Computed values

| formula | symmetry | system | theory | remark | effective mass of electrons [m₀] | measured |
|---|---|---|---|---|---|---|
| Sn6Pb2SSe5Te2 | Pm | - | r2SCAN | doubtful: the k-points may have missed a band edge, or a crossing of bands | 0.28 | - |
| Sr2ZnMoO6 | Fm-3m | (110) in-plane biaxial strain of -2% | PBE | - | 1.56 | - |
| potassium aluminum molybdate | P-3m1 | (0001) in-plane biaxial strain of -2.4% | LDA | doubtful | 3.13 | - |
| Ga5AlN6 | R3 | under biaxial strain of -2.4% in the (0001) plane, other dimensions fixed | r²SCAN+rVV10 | - | 0.23 | - |
| alpha-gallium orthophosphate | P3121 | under biaxial strain of +2% in the (0001) plane, other dimensions fixed | PBE | - | 0.52 | - |
| carbon | Fd-3m | - | SCC-DFTB (tight binding) | - | 0.37 | electron mass 0.386 m_e (diamond, single crystal, conductivity, time-resolved cyclotron resonance) |
| HfSnSi2O8 | P3 | external pressure of 4 GPa | optB88-vdW | - | 1.13 | - |
| AuAsSSe | R3m | external pressure of 3 GPa | PBEsol | - | 0.20 | - |
| 2H-zinc sulphide | - | - | PBE | - | 0.17 | electron mass 0.28 m_e (experimental value quoted from Madelung's 1992 compilation) |
| Mg2ZnO3 | P-3m1 | - | WC | - | 0.31 | - |
| LaYAl2O6 | Imm2 | - | PBEsol | - | 0.78 | - |
| Pb2BiTaO6 | R-3 | - | PBE | - | 0.64 | - |
| stannic oxide | - | 2D sheet | vdW-DF2 | - | 0.35 | - |
| NaInClBr | P4mm | - | PBEsol | doubtful | 0.54 | - |
| wurtzite aluminium phosphide | - | (11-20) in-plane biaxial strain of -1.2% | r2SCAN | - | 0.32 | - |
| tantalum(V) nitride | Imm2 | (001) in-plane biaxial strain of +1.5% | r2SCAN | doubtful | 0.51 | - |
| ordered Hf0.25Zr0.75O2 | Pmm2 | uniaxial [010] strain of -0.8% | PBEsol | - | 0.79 | - |
| iron trigallide | P42/mnm | under biaxial strain of +2% in the (001) plane, other dimensions fixed | r2SCAN | doubtful | 1.09 | - |
| Zr3Si3N8 | R3 | -1.5% biaxial strain in the (0001) plane | TPSS | - | 1.17 | - |
| ordered Ge2.5Si0.5N4 | Pm | uniaxial [001] strain of +2% | PBE | - | 0.27 | - |
| lead(II) selenide | - | 2D sheet, under an in-plane biaxial strain of -1% | LAK | - | 0.14 | - |
| NaSr3BiO6 | R-3c | under uniaxial strain of +2.4% in the [1-100] direction, other dimensions fixed | PBE | - | 0.44 | - |
| LaTiNO2 | Pmma | external pressure of 15 GPa | PBE | doubtful: the result may have an error that comes from the set-up or the analysis | 0.52 | - |
| Al3As2Sb | Cm | fixed Ga3As2Sb cell | PBEsol | doubtful | 0.32 | - |